B2NAs [P-4m2] (on the lattice of B2NP) was studied in PW91 (remark: without LO-TO splitting), where its highest phonon wavenumber at q = 0 (without LO–TO splitting) equals 909 cm-1.
ordered Mg0.5Zn0.5Al2O4 [No. 216] was studied in DFT-PBEsol, where its softest optical mode frequency at q = 0 (negative if unstable) equals 202.4 cm-1, its one-third of the trace of the high-frequency dielectric tensor equals 3.272, its polarization-averaged long-wavelength refractive index equals 1.809 and its linear birefringence (e-ray index minus o-ray index) equals 0.000.
Within DFT-r2SCAN, ordered Mg0.2Zn0.8O [No. 12] (uniaxial strain ε = +1.5% along [001]) (remark: doubtful) is found to have a hole effective mass (harmonic mean over directions) of 0.898 m_0.
Within DFT-PBE, Fe2HfSi2 [No. 57] (-1.5% (100) biaxial strain) is found to have a magnetic moment per atom of 0.22 Bohr magnetons per atom.
ordered W0.5Mo0.5Se2 [No. 59] (uniaxial strain ε = -1% along [010]) was studied in GFN1-xTB (tight binding), where its softest optical mode frequency at q = 0 (negative if unstable) equals 22.81 cm-1.
AuAlTe2 [No. 166] was studied in LDA+SOC, where its DOS near EF (about ±0.2 eV) equals 0.468 states/eV per atom and its mean magnitude of the group velocity on the Fermi surface equals 6.680 10⁵ m/s.
Within MACE-MPA-0 (machine-learned potential), La2FeCoO6 [No. 2] (uniaxial strain ε = +3% along [100]) is found to have a ΔE vs. the undeformed cell of 4.961 meV/atom and a longitudinal stress in uniaxial tension (+) or compression (−) of 4.142 GPa.
Experiment gives Fe (Im-3m) a bulk modulus of 170 GPa (293 K). bcc iron [No. 229] was studied in AM05, where its compression modulus equals 207 GPa.
Within PET-MAD-S 1.6+D3(BJ) (machine-learned potential), Mg3SSe2 [No. 156] is found to have a C44 of 15.28 GPa, a Poisson's ratio (Hill) of 0.343, a longitudinal wave velocity of the polycrystalline aggregate of 5.067 km/s, an aggregate shear-wave velocity VS of 2.480 km/s and a Debye temperature (elastic) of 284.8 K.
When Mo (Im-3m) is measured, the band gap is 0 eV (a metal, no gap). Within DFT-PBE, Mo (molybdenum) [No. 225] is found to have a theoretical E_gap of 0.00 eV.
spinel ZnIn2O4 [Fd-3m] was studied in HSE06@PBE, where its theoretical E_gap equals 2.64 eV.
An isolated sheet of NbWReS6 (uniaxial strain of +0.5% in the sheet plane, transverse to the shortest primitive vector) was studied in HSE06@PBE (remark: doubtful: the step to a band edge, which was taken from another method's bands, may not hold here), where its CBM depth below vacuum equals 4.11 eV.